First-principles data

Formula, Symmetry, System, lab value, Method, Remark, top zone-centre optical mode [cm⁻¹]
N1 V1, "Fm-3m, #225", -, -, DFT (r2SCAN), without LO-TO splitting, 381
Cd1 Te1, -, -, highest zone-centre phonon 141 cm⁻¹ (Raman scattering), SCAN, without LO-TO splitting, 138
hcp Co, -, at 15 GPa, -, MEAM (force field), without LO-TO splitting, 311
In1 Te1, "I4/mcm, #140", -, -, DFT (PBEsol), without LO-TO splitting, 183
Zn6AlSn, R-3m, -, -, PET-OMAD-S (machine-learned potential), without LO-TO splitting, 220
Al2 N1 P1, "P3m1, #156", +4.5% shear strain between [0001] and [1-100], -, DFT (PBEsol), without LO-TO splitting, 646
breithauptite (NiSb), "P6_3/mmc, #194", -, -, DFT (r2SCAN), without LO-TO splitting, 257
Cu2InAlO4, P-3m1, -2% biaxial strain in the (10-10) plane, -, DFT (PBEsol), without LO-TO splitting, 790
chalcopyrite MgSiN2, "I-42d, #122", +0.75% biaxial strain in the (001) plane, "unstrained MgSiN2 (wurtzite-derived orthorhombic, Pna21): highest zone-centre phonon 1026 cm⁻¹ (powder, Raman)", DFT (PBE), without LO-TO splitting, 848
hexagonal-diamond Ge, "P6_3/mmc, #194", "+2.4% uniaxial strain along [11-20], other dimensions held", "unstrained Ge (4-layer polytype, P63/mmc): highest zone-centre phonon 299 cm⁻¹ (powder, Raman)", PET-OMat-S (machine-learned potential), without LO-TO splitting, 271
La3Pb, Pm-3m, -, -, PBE+rVV10L, without LO-TO splitting, 103
anatase-type SnO2, "I4_1/amd, #141", -, "SnO2 (rutile, P42/mnm): highest zone-centre phonon 782 cm⁻¹ (single crystal, B2g)", revPBE+D3(BJ), without LO-TO splitting, 715
B1 N1, "Fmm2, #42", -3% uniaxial strain along [010], "unstrained B1 N1 (hexagonal, AA' stacking, P63/mmc): highest zone-centre phonon 1367 cm⁻¹ (infrared spectroscopy)", rev-vdW-DF2, without LO-TO splitting, 1347
Cd6 S2 Se1 Te3, "P31m, #157", -, -, PBE+D3(BJ), without LO-TO splitting, 262
Al1 Cu1 O6 Ti2, "R3, #146", -1% uniaxial strain along [1-100], -, MACE-MPA-0+D3(BJ) (machine-learned potential), without LO-TO splitting, 699
InGa3N4, P3m1, -, -, DFT (PBEsol), without LO-TO splitting, 705